compound, space group, functional, V/N [Å^3/atom], experimental value
rhombohedral elemental bismuth, No. 166, SevenNet-0 (machine-learned potential), 35.9, volume = 35.38 Å³/atom (diffraction)
Ce1 O4 Sn1, No. 141, GGA-PBE, 15.5, -
Ge1 N4 Si2, No. 122, PET-OMat-S (machine-learned potential), 10.4, -
cotunnite-type CaH2, Pnma, r²SCAN, 11.8, "volume = 12.25 Å³/atom (150 K, diffraction)"
In3P2As, I-4m2, GGA-PBEsol, 26.2, -
Bi1 Sb3 Se3 Te3, No. 8, PET-MAD-S 1.6+D3(BJ) (machine-learned potential), 30.4, -
Ge2 O6 Sn1, No. 5, GGA-PBEsol, 14.7, -
Co2Al5, C2/m, MACE-MPA-0 (machine-learned potential), 13.2, Co2Al5 (P63/mmc): volume = 13.67 Å³/atom (diffraction)
In6 O12 W1, No. 148, MACE-MPA-0+D3(BJ) (machine-learned potential), 12.7, volume = 12.19 Å³/atom (diffraction)
Mo1 Nb2 S4 Se4 W1, No. 6, rVV10, 20.8, -
Bi3 S2 Sb1 Se3 Te1, No. 8, rev-vdW-DF2, 28.5, -
ordered In0.75Al0.25P, No. 38, GGA-PBEsol, 24.1, -
NiSi2, Fm-3m, PET-OMat-S (machine-learned potential), 13.3, volume = 13.17 Å³/atom (diffraction)
K5Ca2P3, I4/mmm, GGA-PBEsol, 30.5, -
TiTaGeSi3, C2, GGA-PBE, 14.9, -
Na2Au, I4/mcm, PET-MAD-S 1.6 (machine-learned potential), 24.8, volume = 25.31 Å³/atom (diffraction)